First-principles data

compound; symmetry; case; method; remark; result; experimental value
orthorhombic ordered TiSi₀.₅Ge₁.₅; Amm2; -; PBEsol; -; atomic volume 15 Å³ per atom; -
orthorhombic ordered Ba₂Sb₀.₂₅As₀.₇₅; Amm2; -; WC; doubtful: it includes the strain energy of another functional's geometry; E_mix (ref. Ba₂As and Ba₂Sb, both I4/mmm) 9.107 meV per atom; -
trigonal BiCaKI₆; P312; -; WC; -; atomic volume 46 Å³ per atom; -
rhombohedral CuKF₂; R3̄m; -; mBEEF; -; electron effective mass m* 1.15 m_0; -
monoclinic ordered MgBr₀.₅I₁.₅; Pm; uniaxially strained by +1.5% along [010]; r2SCAN+rVV10; -; "E_strain 0.998 meV per atom; uniaxial stress (+ tensile, − compressive) 0.677 GPa"; -
orthorhombic C₂N₂; Pbca; at 4 gigapascals; HSE06+D3; without LO-TO splitting; top zone-centre optical mode 2516 1/cm; C2N2 (Pbca) at ambient pressure: highest zone-centre phonon 2340 cm⁻¹ (20 K, Raman spectroscopy)
rhombohedral IrAgS₂; R3̄m; -; LDA; doubtful: the gap is so narrow that the bands may be crossed or inverted; computed lowest direct band-gap energy E_dir 0.286 eV; -
cubic RhTiAs; F4̄3m; uniaxially strained by -1% along [111]; r²SCAN; -; "E_strain 1.118 meV per atom; uniaxial stress (+ tensile, − compressive) -2.007 GPa"; -
Ag2RaSiS4; I-42m; -; r²SCAN; -; atomic volume 24 Å³ per atom; -
Ag2TiSeTe2; Cmc21; -; HSE06; -; atomic volume 30 Å³ per atom; -
orthorhombic Si₂Ge₃C; Imm2; -; PBEsol; without LO-TO splitting; top zone-centre optical mode 644 1/cm; -
tetragonal ZnAu₂AlBa; I4̄m2; -; MACE-MPA-0 (machine-learned potential); -; formation energy -0.5 eV per atom; -